Computed values

## Ba2Zn3SnGe4 (P-4m2)
r²SCAN results
mean interband ε2 from 800 to 2500 nm: 18

## Pd₈GeBi₂ (Immm, No. 71)
r²SCAN results
absorption of a small sphere in water (400 to 700 nm): 21 μm²/μm³
absorption of a small sphere in water (700 to 1350 nm): 5.4 μm²/μm³

## Rb₂KGa₃F₁₂ (R-3m, No. 166)
r²SCAN shifted to the HSE06 gap results
onset of direct absorption at 1 per μm: 8.10 eV
theoretical onset above band gap: 0.09 eV
onset of direct absorption at 10 per μm: 9.02 eV
direct absorption at 589 nm: 0.00 per μm
efficiency of an ideal solar cell 0.5 μm thick by direct absorption: 0.0 %

## Mg2Au4Zn3 (C2/m)
r²SCAN results
states at the Fermi level: 0.25 per eV per atom

## Zr₂CuN (Cmcm, No. 63)
r²SCAN results
resistivity times mean free path along worst axis: 35.0 ×10⁻¹⁶ Ω m²

## C₂₂H₁₄N₄O₄ (P-1, No. 2)
r²SCAN+rVV10 results
formation energy: 0.0 eV/atom

## Ba₂MgAgZn₂ (Ibam, No. 72)
r²SCAN results
magnetic moment: 0.1 μB/atom

## LaCoSn2 (Cmcm)
r²SCAN results
mean Bader charge (La): 1.43 e
mean Bader charge (Co): -0.53 e
mean Bader charge (Sn): -0.45 e

## C30H36Cl4Mn2N6 (P-1)
r²SCAN+rVV10 results
mean Bader charge (N): -1.29 e
mean Bader charge (H): 0.05 e
mean Bader charge (Mn): 1.41 e
mean Bader charge (C): 0.20 e
mean Bader charge (Cl): -0.76 e

## C₁₆H₁₁N₃ (P-1, No. 2)
r²SCAN+rVV10 results
electron density of states mass: 7.1 m_e
effective density of conduction states at 300 K: 4.7e+20 per cm³
distance to the next conduction band: 0.00 eV
hole mass: 12 m_e
hole density of states mass: 9.4 m_e
effective density of valence states at 300 K: 7.3e+20 per cm³

## Rb₂CrAgH₆ (P-3m1, No. 164)
r²SCAN results
mean Bader charge (Rb): 0.82 e
mean Bader charge (Cr): 1.20 e
mean Bader charge (Ag): 0.23 e
mean Bader charge (H): -0.51 e

## Rb4Sc3PuTe8 (R-3m)
r²SCAN+rVV10 results
energy above hull: 10 meV/atom
cohesive energy: 3.94 eV/atom
density: 5.18 g/cm³
formation energy with spin-orbit coupling: -1.447 eV/atom

## RbNaMnS₃ (P-1, No. 2)
r²SCAN+rVV10 results
magnetic moment: 0.5 μB/atom

## Ba₂SrMg₂In₂ (R-3m, No. 166)
r²SCAN results
wavelength (dip in reflectance): 440 nm
reflectance (dip in reflectance): 50 %

## HfTiFe₂ (Fm-3m, No. 225)
r²SCAN results
shear modulus: 104 GPa
Young's modulus: 265 GPa
Poisson ratio: 0.27
density: 10 g/cm³
hydrostatic bulk modulus: 192 GPa
universal anisotropy index: 0.43

## MnCoB (Pnma, No. 62)
r²SCAN results
log moment slope with log volume: 0.80
hydrostatic bulk modulus: 205 GPa

## K₂CdTe₂ (Ibam, No. 72)
r²SCAN+rVV10 results
mean Bader basin volume (K): 23.9 Å³
mean Bader basin volume (Cd): 21.9 Å³
mean Bader basin volume (Te): 58.5 Å³

## Zn₂SiO₅ (Imm2, No. 44)
r²SCAN results
electron effective mass: 0.53 m_e

## ZrAsH (P-6m2, No. 187)
r²SCAN results
field gradient Vzz (Zr): -1.07 ×10²¹ V/m²
field gradient's asymmetry (Zr): 0.00
quadrupole coupling size (Zr): 4.55 MHz
highest NQR line (Zr): 1.36 MHz
field gradient Vzz (As): 1.45 ×10²¹ V/m²
field gradient's asymmetry (As): 0.00

## Y4GeSeS2 (P2/m)
r²SCAN results
shear modulus: 54.5 GPa
Young's modulus: 134 GPa
Poisson ratio: 0.23
density: 5.15 g/cm³
hydrostatic bulk modulus: 83.6 GPa
universal anisotropy index: 0.74

## La8CoNi2Rh (P2/m)
r²SCAN results
remark: elastically unstable
elastic constant (C44): -1.2 GPa
elastic constant (C55): 13.1 GPa
elastic constant (C66): 21.5 GPa
elastic constant (C15): -3.0 GPa
elastic constant (C25): 0.7 GPa
elastic constant (C35): 1.2 GPa

## LiNb₂Se₄ (P-3m1, No. 164)
r²SCAN+rVV10 results
volume: 20 Å³/atom

## YFeO₃ (YFO) (P6₃/mmc, No. 194)
r²SCAN+U results
formation energy: -2.8 eV/atom

## Mn₂CrSe₄ (P-1, No. 2)
r²SCAN results
mean Bader charge (Mn): 1.16 e
mean Bader charge (Cr): 1.24 e
mean Bader charge (Se): -0.89 e

## K4BiTa3O12 (Im-3m)
r²SCAN+SOC results
r2SCAN gap with the coupling: 1.33 eV

## U3Fe2Ge7 (Cmmm)
r²SCAN results
sizes of spin moments (with spin-orbit coupling, Fe): 1.58 μB
net spin moment (with spin-orbit coupling): 4.03 μB per formula unit

## Hf₂Ni₉As (P4/mmm, No. 123)
r²SCAN results
states at Fermi level with spin-orbit coupling: 0.32 per eV per atom

## Bi₂MoO₆ (Pbca, No. 61)
HSE06 results
theoretical least direct gap: 1.18 eV
theoretical band gap with spin-orbit coupling: 1.04 eV
theoretical least direct gap with spin-orbit coupling: 1.22 eV
experiment: Bi2MoO6 (orthorhombic gamma phase (Aurivillius), Pca21): band gap 2.73 eV (powder, UV-Vis diffuse reflectance)

## C₃₀H₁₆CuN₆O₂ (P-1, No. 2)
r²SCAN+rVV10 results
electron density of states mass: 3.5 m_e
effective density of conduction states at 300 K: 1.6e+20 per cm³
distance to the next conduction band of its spin: 1.15 eV
distance to the conduction bottom of the other spin: 0.01 eV
hole mass: 1.9 m_e
hole density of states mass: 3.0 m_e

## Ca₂Zn (I4/mcm, No. 140)
r²SCAN results
electrons per atom (filled shells, Zn 3d): 10
band centre from the Fermi level (filled shells, Zn 3d): -7.25 eV

## RbNbNiS₃ (P2₁/m, No. 11)
r²SCAN results
nearest neighbours (Ni–S): 2.23 Å
nearest neighbours (Nb–S): 2.38 Å
nearest neighbours (Rb–S): 3.26 Å

## TiTa2Se4S2 (P3m1)
HSE06 results
theoretical band gap: 0.0 eV